Simulation summary

In the lab, SnF4 (I4/mmm) shows a volume of 13.01 Å³/atom (diffraction).
Task: estimate the r2SCAN+D3(BJ) result for tin tetrafluoride [I4/mmm, tetragonal].
Answer: volume 13 Å³/atom

Q: What does PBE give for the (11-20) TiMoC surface [P3m1, trigonal] (7.5 Å film) (remark: doubtful: it includes the strain energy of another functional's geometry)?
A: The surface energy is 3.0 J/m2.

Q: What does r2SCAN+rVV10 give for the (001) TaNSe surface [P2_1/c, monoclinic] (11.2 Å film)?
A: The electron affinity is 5.5 eV.

Q: What does PBEsol give for the (11-20) In2Ga2As3Sb surface [R3m, rhombohedral] (6.4 Å film)?
A: The mean distance to the nearest neighbour is 2.538 Å, the distance between the film's outermost nuclei is 4.880 Å and the shortest distance between two atoms is 2.424 Å.